Task: estimate the r2SCAN+rVV10 result for Ca2(O2)F2 [C2/m].
Answer: formation energy -3.23 eV atom⁻¹

Q: What does r2SCAN meta-GGA give for lanthanum nickel borocarbide [I4/mmm, No. 139]?
A: The formation energy is -0.47 eV atom⁻¹.

Q: What does r2SCAN meta-GGA give for Zn4Sn3O10 [P-421m, No. 113]?
A: The formation energy is -1.68 eV atom⁻¹.

Q: What does DFT (PBEsol) give for hexagonal palladium silicide?
A: The formation energy is -0.76 eV atom⁻¹.
In the lab, it shows a formation enthalpy of -240 kJ/mol (298 K).

Q: What does r2SCAN+U give for ZnNi9Si2AsO16 [R-3m, No. 166]?
A: The formation energy is -1.62 eV atom⁻¹.

Task: estimate the r2SCAN+U result for CrThAsO6 [P-31c, No. 163].
Answer: formation energy -2.67 eV atom⁻¹

Q: What does r2SCAN meta-GGA give for LiTi4O5 [I4/m, No. 87]?
A: The formation energy is -2.73 eV atom⁻¹.

Task: estimate the r2SCAN+rVV10 result for ZnBe2Te3 [Cmc21].
Answer: formation energy -0.48 eV atom⁻¹

Task: estimate the r2SCAN+rVV10 result for K3TeSe2Cl [Amm2, No. 38].
Answer: formation energy -1.30 eV atom⁻¹

Q: What does r2SCANh give for TiGeWO6 [P1]?
A: The formation energy is -2.38 eV atom⁻¹.

Task: estimate the r2SCAN meta-GGA result for RuSi2 [Cmce, No. 64].
Answer: formation energy -0.56 eV atom⁻¹
In experiments on RuSi2 (phase not stated), the formation enthalpy is -16 kcal/mol (298 K).

Q: What does DFT (PBEsol) give for LiBa3Nb2O5(BO3)2F [Amm2, No. 38]?
A: The formation energy is -2.88 eV atom⁻¹.

Task: estimate the r2SCAN+rVV10 result for MgRhTe [F-43m].
Answer: formation energy -0.59 eV atom⁻¹

Task: estimate the r2SCAN+U result for V2P2O7 [P21/c, No. 14].
Answer: formation energy -2.47 eV atom⁻¹

Task: estimate the r2SCAN meta-GGA result for Ti2CN [R-3m, No. 166].
Answer: formation energy -1.50 eV atom⁻¹

Task: estimate the rev-vdW-DF2 result for GaSbTe [Pnma, No. 62].
Answer: formation energy -0.18 eV atom⁻¹

Task: estimate the DFT-LDA result for LiSi2As3 [Cmc21, No. 36].
Answer: formation energy -0.20 eV atom⁻¹

Q: What does r2SCAN meta-GGA give for Na2In2Sb7As [P21/m]?
A: The formation energy is -0.25 eV atom⁻¹.

Q: What does r2SCAN+U give for Ni2(AsO4)F [Cc, No. 9]?
A: The formation energy is -1.57 eV atom⁻¹.

Q: What does r2SCAN+rVV10 give for BaCd4Se2S3 [P-4m2, No. 115]?
A: The formation energy is -1.07 eV atom⁻¹.

Q: What does r2SCAN meta-GGA give for Zr2Ni [Fd-3m]?
A: The formation energy is -0.22 eV atom⁻¹.
When Zr2Ni (I4/mcm) is measured, the formation enthalpy is -0.3234 eV/atom (298 K, direct synthesis calorimetry).

Task: estimate the rev-vdW-DF2 result for (SOF3)(BF4) [P3m1, No. 156].
Answer: formation energy -2.03 eV atom⁻¹

Task: estimate the r2SCAN meta-GGA result for BiV3O9 [C2221, No. 20].
Answer: formation energy -2.27 eV atom⁻¹

Task: estimate the r2SCAN+rVV10 result for 2H-vanadium disulfide.
Answer: formation energy -1.05 eV atom⁻¹

Q: What does r2SCAN+rVV10 give for ScMgRuB6 [Pbam, No. 55]?
A: The formation energy is -0.59 eV atom⁻¹.

Task: estimate the r2SCAN meta-GGA result for RbBaTiNbO6 [Imm2, No. 44].
Answer: formation energy -3.04 eV atom⁻¹

Q: What does r2SCAN+rVV10 give for KLaCd2Te4 [P-3m1, No. 164]?
A: The formation energy is -1.08 eV atom⁻¹.

Task: estimate the r2SCAN meta-GGA result for Li2Zr4N5 [P-3m1].
Answer: formation energy -1.65 eV atom⁻¹

Q: What does r2SCAN meta-GGA give for MgNb6O16 [P1]?
A: The formation energy is -2.89 eV atom⁻¹.

Task: estimate the r2SCAN meta-GGA result for Be2Al3BS8 [P-4, No. 81].
Answer: formation energy -1.09 eV atom⁻¹

Q: What does r2SCAN meta-GGA give for Fe3Pd [Fm-3m, No. 225]?
A: The formation energy is 0.02 eV atom⁻¹.

Q: What does r2SCAN meta-GGA give for SrSnV2MoO11 [Cc, No. 9]?
A: The formation energy is -2.44 eV atom⁻¹.